DFT results

B1 BaSe, -0.75% biaxial strain in the (001) plane by GGA-PBEsol -> energy relative to the unstrained cell 1.369 meV/atom, mean in-plane stress, positive in tension -0.814 GPa
CaF2-type Al₂Pt by GGA-PBE -> lattice constant a 5.944 Å, density 7.875 g/cm³, mean distance to the nearest neighbour 2.574 Å [expt.: a = 5.922 Å (cubic), density = 7.963 g/cm³ (X-ray)]
hcp Ni (P6₃/mmc) by r²SCAN (remark: without LO-TO splitting) -> highest zone-center phonon frequency 292 cm⁻¹
Nb₂O₅ (P2₁/m), +2.4% uniaxial strain along [100] by PBE+D3(BJ) -> theoretical band gap 2.7 eV [expt.: unstrained Nb2O5 (U3O8 type): band gap = 3.3 eV]
TiHf₂S₃Se₃ (P3m1), +2.4% biaxial strain in the (0001) plane, other dimensions held by r2SCAN0 -> theoretical band gap 1.8 eV
Co2AgCu2 (R-3m), +1.2% biaxial strain in the (0001) plane by GGA-PBE -> net magnetic moment 0.7 μB per atom
ReW₂TaSe₈ (Pmm2), +1.6% uniaxial strain along [001] by r2SCAN+rVV10 -> net magnetic moment 0.0 μB per atom
Pt4In5Ga3 (P-43m) by MACE-MPA-0 (machine-learned potential) -> formation energy -0.5 eV per atom
Ge₆SSe₂Te₃ (C2) by GGA-PBE (remark: doubtful: the gap is so narrow that the bands may be inverted) -> mean electron effective mass 0.16 electron masses
wurtzite ZnO (P6₃mc) by GGA-PBEsol -> volume 12 Å³ per atom [expt.: volume = 11.90 Å³/atom (293 K, diffraction)]
WSSe (P-3m1), -1.5% biaxial strain in the (0001) plane by LDA (VWN) -> theoretical smallest direct gap 1.901 eV [expt.: WSSe (alloy, P63/mmc): optical gap = 1.77 eV (1 layer, micro-photoluminescence peak)]
RbInS2 (I-42d), on the lattice of KInS2 by HSE06@PBE -> theoretical band gap 3.1 eV
ordered Ba₀.₅Ca₀.₅TiO₃ (Amm2), -1% biaxial strain in the (001) plane by r²SCAN -> volume 12 Å³ per atom
GeSi₂O₆ (C2), -1% biaxial strain in the (001) plane by GGA-PBE -> energy relative to the unstrained cell 0.948 meV/atom, mean in-plane stress, positive in tension -0.777 GPa
In4SbAs3 (P-43m) by LDA -> Vickers hardness (empirical estimate) 3.810 GPa, longitudinal speed of sound in a polycrystal 3.932 km/s, transverse speed of sound in a polycrystal 2.087 km/s, elastic Debye temperature 226.3 K
BiSeBr (Pnma) by rVV10 -> mean electron effective mass 0.29 electron masses
Mn2TeO4 (P21/c) by r²SCAN -> net magnetic moment 0.0 μB per atom
ordered Sc₀.₂₅Ga₀.₂₅Al₀.₅N (P4̄2m), at 5 GPa by GGA-PBE -> volume 12 Å³ per atom
Ni₃LaB₄O₁₂ (R32) by GGA-PBEsol -> formation energy -1.9 eV per atom
SbNbC2, sheet, -2.4% uniaxial strain in its plane, at right angles to a shortest lattice vector by GLLB-SC -> theoretical smallest direct gap 2.162 eV
Li₂GeWO₆ (R3̄), +3.6% biaxial strain in the (10-10) plane by GGA-PBE -> volume 10 Å³ per atom
Hf₅Sc (P6̄2m), at 3 GPa by GGA-PBE -> volume 22 Å³ per atom
kyanite (Al2SiO5) (P-1) by GGA-PBEsol -> mean electron effective mass 0.40 electron masses
zinc-blende CdS (F4̄3m) by optB88-vdW -> bulk modulus 55 GPa [expt.: CdS (hexagonal, P63mc): bulk modulus = 59 GPa (polycrystal, 293 K)]
NbWMo2 (P2/m), +2% biaxial strain in the (001) plane by WC -> density of states within about 0.2 eV of the Fermi level 0.483 states/eV per atom, mean Fermi velocity 6.949 10⁵ m/s
CdSnS₂ (P4/mmm), on the lattice of SnGeS2 by GGA-PBEsol -> density of states within about 0.2 eV of the Fermi level 0.191 states/eV per atom
MnAgF₄ (P4̄3m) by GGA-PBEsol -> largest spin moment on one atom 3.648 μB
BaCsSb₄ (Pm), +0.5% biaxial strain in the (100) plane by GGA-PBE -> volume 41 Å³ per atom
TiBiFe2O6 (R3), at 9 GPa by GGA-PBE -> net magnetic moment 0.0 μB per atom
Al₃PAs₂ (I4̄m2), on the lattice of Ga3PAs2 by GFN1-xTB (tight binding) -> elastic constant C44 31.72 GPa, Poisson's ratio (Hill average) 0.234, longitudinal speed of sound in a polycrystal 4.971 km/s, transverse speed of sound in a polycrystal 2.929 km/s, elastic Debye temperature 337.5 K
NiCoSi₄ (P4/mmm), +3% biaxial strain in the (001) plane, other dimensions held by GGA-PBEsol -> mean distance to the nearest neighbour 2.348 Å, shortest distance from Ni to its first shell of neighbours 2.368 Å, longest distance from Ni to its first shell of neighbours 2.368 Å
NaLiBa2P2 (P-62m) by PET-OMat-S (machine-learned potential) (remark: without LO-TO splitting) -> highest zone-center phonon frequency 316 cm⁻¹